Calculated properties

Q: What does RPBE give for NbW (P21/m)?
A: The near-Fermi-level density of states (DOS, window half-width ≈ 0.2 eV) is 0.655 states/eV per atom.

Task: estimate the GGA-PBEsol result for an ultrathin sheet of Sn3Se4S2.
Answer: electron affinity 5.2 eV

Task: estimate the GGA-PBEsol result for ordered W0.25Mo0.75O3 (Pm).
Answer: hole effective mass (harmonic mean over directions) 1.747 m_0

Q: What does r²SCAN give for a sheet of SnSSe (remark: doubtful)?
A: The electron affinity is 5.4 eV.

Task: estimate the GGA-PBE result for an ultrathin sheet of Ge2MoCrTe6 (+2% in-plane uniaxial strain perpendicular to the shortest lattice vector).
Answer: ionization potential (IP) 5.0 eV

Task: estimate the optB88-vdW result for Co2PtMn (Cmm2) (cell parameters taken from MnFeCo2).
Answer: near-Fermi-level density of states (DOS, window half-width ≈ 0.2 eV) 1.490 states/eV per atom, spin polarisation near the Fermi level -30.04 % and maximum local spin moment 2.167 Bohr magnetons

Q: What does GGA-PBEsol give for VFe2 (P-3m1)?
A: The mass density is 8.161 g/cc, the mean nearest-neighbor separation is 2.430 Å, the length of lattice vector a is 2.487 Å, the c lattice constant is 6.178 Å and the mean distance between the iron site and the 12 closest atoms is 2.485 Å.

Task: estimate the HSE06@PBE result for cubic TaKO3 (under uniaxial strain of -1.5% in the [110] direction).
Answer: theoretical band gap 3.9 eV
Experiment gives unstrained TaKO3 (Pm-3m) a band gap of 3.6 eV (powder, diffuse reflectance absorption spectroscopy).

Task: estimate the GW (G₀W₀@PBEsol) result for ordered Sn0.5Si0.5O2 (Cmmm) (+1% (001) biaxial strain).
Answer: theoretical band gap 4.0 eV

Task: estimate the HSE06@PBE result for GaS (R3m).
Answer: theoretical Eg^dir 2.476 eV
When GaS (P63/mmc) is measured, the smallest direct gap is 2.92 eV (modulated reflectance at room temperature).

Task: estimate the revTPSS result for Mn2PBr (P3m1).
Answer: net magnetization 0.0 μB per atom

Q: What does GGA-PBE give for ScAlO3 (C2/c)?
A: The ΔHf is -3.1 eV per atom.

Task: estimate the Tersoff (force field) result for cubic diamond (C) (P = 9 GPa).
Answer: atomic volume 6 Å³/atom
Measurements on C (Fd-3m) at ambient pressure find a volume of 5.67 Å³/atom (293 K, diffraction).

Task: estimate the GGA-PBE result for alpha-NaS (P-62m) (+2.4% biaxial strain in the (0001) plane).
Answer: theoretical Eg^dir 1.800 eV

Task: estimate the GGA-PBE result for an ultrathin sheet of HfPbNP (biaxially strained in plane by +1.5%).
Answer: near-Fermi-level density of states (DOS, window half-width ≈ 0.2 eV) 0.260 states/eV per atom, strain energy per atom 7.064 meV atom⁻¹ and average in-plane stress σ2D (+ tensile, − compressive) 2.699 N/m

Q: What does GGA-PBEsol give for MoLi6O6 (R-3)?
A: The theoretical Eg^dir is 2.514 eV.

Q: What does PET-MAD-S 1.6 (machine-learned potential) give for SnSi4CGe4 (R3m) (P = 4 GPa)?
A: The atomic volume is 19 Å³/atom.

Q: What does HSE06@PBE give for K2PbAs2 (Ibam)?
A: The theoretical Eg^dir is 0.998 eV.

Task: estimate the PBE+D3 result for Ga2NP (P3m1).
Answer: atomic volume 16 Å³/atom

Task: estimate the GGA-PBE result for GaIr2Sb (P-6m2).
Answer: ΔHf -0.2 eV per atom

Q: What does r²SCAN give for Al2Cd4AuIr (R3m)?
A: The near-Fermi-level density of states (DOS, window half-width ≈ 0.2 eV) is 0.335 states/eV per atom.

Q: What does GGA-PBEsol give for NaAsF6 (Fm-3m)?
A: The εs is 3.

Task: estimate the LDA result for an ultrathin sheet of ordered Zr0.5Ti0.5Se2 (remark: doubtful).
Answer: E_vac − EF 5.6 eV

Task: estimate the GGA-PBEsol result for TaNb3C4 (Pmm2) (+2.4% biaxial strain in the (100) plane).
Answer: theoretical band gap 0.0 eV

Task: estimate the MACE-MPA-0 (machine-learned potential) result for AuCoErB2 (I-4m2).
Answer: ΔHf -0.3 eV per atom

Q: What does SCAN give for SnReTe4 (P-6m2) (remark: doubtful: it includes the strain energy of another functional's geometry)?
A: The ΔHf is 0.2 eV per atom.

Task: estimate the GFN1-xTB (tight binding) result for ordered In0.5Ga0.5N (P3m1) (under uniaxial strain of +1% in the [0001] direction).
Answer: atomic volume 15 Å³/atom

Task: estimate the TPSS result for Nb2MoHf3N6 (P-3m1).
Answer: near-Fermi-level density of states (DOS, window half-width ≈ 0.4 eV) 0.383 states/eV per atom

Task: estimate the Stillinger-Weber (force field) result for HgZn3S4 (Pm) (+2% biaxial strain in the (010) plane).
Answer: strain energy per atom 5.296 meV atom⁻¹ and average in-plane stress (tensile positive) 1.868 GPa

Q: What does GGA-PBE give for Na2AlBZrO6 (R3m)?
A: The electron band mass is 0.49 m_0.

Q: What does PET-OMat-S (machine-learned potential) give for HfZrCr4N6 (P3m1) (remark: without LO-TO splitting)?
A: The highest phonon wavenumber at q = 0 (without LO–TO splitting) is 569 cm⁻¹.

Q: What does WC give for InBiO2Se (I4mm)?
A: The near-Fermi-level density of states (DOS, window half-width ≈ 0.2 eV) is 0.181 states/eV per atom.